Simulation summary

[vdW-DF-C09] Sc2PbSnO6 (space group P4/mmm) (remark: doubtful: the average over energy may be far from the value at the Fermi level itself, and can even change the other way): average DOS within approximately ±0.2 eV of the Fermi level = 1.034 states/eV per atom
[WC] MnSe (space group Cmc21): net magnetization = 0.0 μ_B/atom
[GGA-PBEsol] PdNi (space group P4/nmm): net magnetization = 0.5 μ_B/atom
[LDA] PbSi2CGe2 (space group Imm2): average volume per atom = 19 Å³/atom
[r²SCAN] Cr3AlN (space group Pm-3m): formation enthalpy = -0.2 eV/atom
[PW91] Hg2Mg3S4Se (space group R3m): directionally averaged hole effective mass (harmonic mean) = 0.251 m_e
[GLLB-SC] Cs2PbSe3 (space group C2/m) (remark: doubtful): directionally averaged hole effective mass (harmonic mean) = 0.641 m_e
[GGA-PBEsol] YLuAl2O6 (space group P-3m1): ε_s = 16
[GGA-PBE] Ga3ScO6 (space group R3) (remark: without LO-TO splitting): highest phonon wavenumber at q = 0 (without LO–TO splitting) = 638 cm-1
[GGA-PBEsol] TiSiC2 (space group P3m1), ε_biax = +1% in the (0001) plane: lowest ω_opt(Γ) (< 0 if imaginary) = 102.3 cm-1, ⟨ε_∞⟩ = 12.81, long-wavelength index of refraction (isotropic average) = 3.579
[GGA-PBEsol] La2Pd2Bi (space group P4/mbm) (remark: without LO-TO splitting): highest phonon wavenumber at q = 0 (without LO–TO splitting) = 154 cm-1
[AM05] NaNiO2 (space group P21/c), +2% biaxial strain in the (001) plane: maximum site-projected spin moment = 0.702 μB [experimental value: unstrained NaNiO2 (monoclinic Jahn-Teller distorted layered structure, C2/m): ordered moment = 1 μB (powder, for Ni, neutron diffraction)]